First-principles data

formula & symmetry & case & theory & remark & result & observed \\
\hline
trigonal MoW2VS8 & P3m1, trigonal & 2 GPa & DFT-PBE & - & magnetization M 0.06 μ_B/atom & - \\
NbLuS6 & - & atomically thin sheet & DFT-PBE & - & vacuum work function 5.78 eV & - \\
BaInO2I & Cmcm & - & r²SCAN+D3(BJ) & doubtful & reciprocal of the direction-averaged inverse hole effective mass 1.305 mₑ & - \\
diamond (carbon) & - & - & Tersoff (force field) & - & GH 571.7 GPa; Young's modulus (Voigt–Reuss–Hill average) 1202 GPa; elastic stiffness coefficient c11 1088 GPa; elastic stiffness coefficient c12 125.2 GPa; elastic stiffness coefficient c44 641.3 GPa; Poisson's ratio from the Hill-averaged bulk and shear moduli 0.051 & shear modulus = 535 GPa (diamond, Voigt-Reuss-Hill average), Young's modulus = 1140 GPa (diamond, approximate), C11 = 1076 GPa (diamond, single crystal, 293 K, ultrasonic), C12 = 125 GPa (diamond, 300 K), C44 = 578.3 GPa (diamond, single crystal, 12C isotope (100%)), Poisson's ratio = 0.07 (diamond, CVD) \\
HfZr3Se8 & P-43m & - & DFT-PBEsol & - & volume per atom 23.2 Å³ per atom & - \\
theta-tantalum mononitride & P-6m2, hexagonal & -1.5% isotropic strain within the (0001) plane & DFT-PBEsol & - & a-axis lattice constant 2.882 angstrom; c 2.890 angstrom; density 15.57 g/cc; mean NN distance 2.204 angstrom; smallest first-neighbour distance of tantalum 2.204 angstrom; maximum distance from Ta to its first-shell neighbors 2.204 angstrom & unstrained TaN (P-6m2): a = 2.934, c = 2.883 Å (powder XRD refinement); unstrained TaN (hexagonal, P-62m): density = 14.1 g/cm³ (directly measured, not X-ray density) \\
CuAu-type In0.5Ga0.5As & - & - & PBE+D3(BJ) & - & lowest ω_opt(Γ) (< 0 if imaginary) 54.73 cm-1 & - \\
orthorhombic AlMg10As & Amm2, orthorhombic & +2.4% strain applied along the [010] axis & DFT-PBEsol & - & maximum distance from Mg to its first-shell neighbors 3.274 angstrom; mean lateral strain ε_lat -0.712 % & - \\
orthorhombic In2CdSe2Te2 & Fmm2, orthorhombic & - & DFT-PBE & - & volume per atom 33.7 Å³ per atom & - \\
monoclinic GaSc4YN6 & Cm, monoclinic & fixed YSc4InN6 cell & DFT-r2SCAN & - & mean NN distance 2.197 angstrom; ⟨dNN⟩ (Ga site, 6-fold coordination) 2.299 angstrom & - \\
trigonal lanthanum lutetium oxide & P3m1, trigonal & -1.2% isotropic strain within the (0001) plane & HSE06@PBE & - & theoretical direct band gap 6.162 eV & LaLuO3 (Pnma): optical gap = 5.6 eV (at an unstated temperature, on a single crystal) \\
Y2TaNbO8 & C2 & - & DFT-r2SCAN & - & a-axis lattice constant 7.030 angstrom; b-axis lattice constant 10.98 angstrom; c 5.076 angstrom; density 6.523 g/cc; mean NN distance 1.959 angstrom; β (conventional cell) 131.1 ° & - \\
molybdenum(IV) sulfide & - & atomically thin sheet, ε = +1% along the shortest lattice translation, zero transverse strain & DFT-PBE & - & mean NN distance 2.411 angstrom; thickness t measured between outermost atomic centres 3.115 angstrom; smallest first-neighbour distance of sulfur 2.411 angstrom; maximum distance from S to its first-shell neighbors 2.418 angstrom & - \\
hexagonal titania & P6222, hexagonal & - & rigid-ion Morse (force field) & without LO-TO splitting & ω_max(Γ) 951 cm-1 & TiO2 (rutile, P42/mnm): highest zone-centre phonon = 826 cm⁻¹ (Raman-active B2g mode) \\
ThCr2Si2-type KNi2Se2 & I4/mmm & at 1.5 GPa & DFT-PBE & - & volume per atom 19.8 Å³ per atom & KNi2Se2 (I4/mmm) at ambient pressure: volume = 20.49 Å³/atom (300 K, diffraction) \\
trigonal Mn3S2Te & P3m1, trigonal & fixed Cd3S2Te cell & DFT-HSE06 & - & theoretical energy gap 0.70 eV & - \\
zinc blende ZnS & F-43m, cubic & +0.5% isotropic strain within the (001) plane & DFT-PBE & - & volume per atom 20.8 Å³ per atom & unstrained ZnS (F-43m): volume = 20.51 Å³/atom (diffraction) \\
Al3PAsSb & Cm & - & PBE+D3(BJ) & doubtful: it includes the strain energy of another functional's geometry & ΔHf -0.34 eV/atom & - \\
TaW3S8 & Pmm2 & - & GFN1-xTB (tight binding) & - & B0 63 GPa & - \\
TiO & Fm-3m & - & DFT-r2SCAN & - & B0 245 GPa & - \\
ZrSi3O8 & R3m & - & LAK & - & theoretical direct band gap 4.549 eV & - \\
orthorhombic ordered In0.5Al0.5N & Pna21, orthorhombic & - & HSE06@PBE & - & theoretical direct band gap 2.584 eV & In0.5Al0.5N (alloy, wurtzite, P63mc): optical gap = 2.56 eV (film, sputtered on sapphire, degenerate n-type 10^20-10^21 cm-3, Burstein-Moss shifted) \\
cubic Si7C & P-43m, cubic & - & DFT-PBEsol & - & D(E) averaged from about 0.2 eV below to about 0.2 eV above EF 0.067 states/eV per atom; GH 70.05 GPa; Young's modulus (Voigt–Reuss–Hill average) 173.4 GPa; elastic stiffness coefficient c11 180.7 GPa; elastic stiffness coefficient c12 74.90 GPa; elastic stiffness coefficient c44 84.52 GPa & - \\
rhombohedral ordered Sc0.5Al0.5N & R-3m, rhombohedral & - & DFT-r2SCAN & - & volume per atom 9.8 Å³ per atom & - \\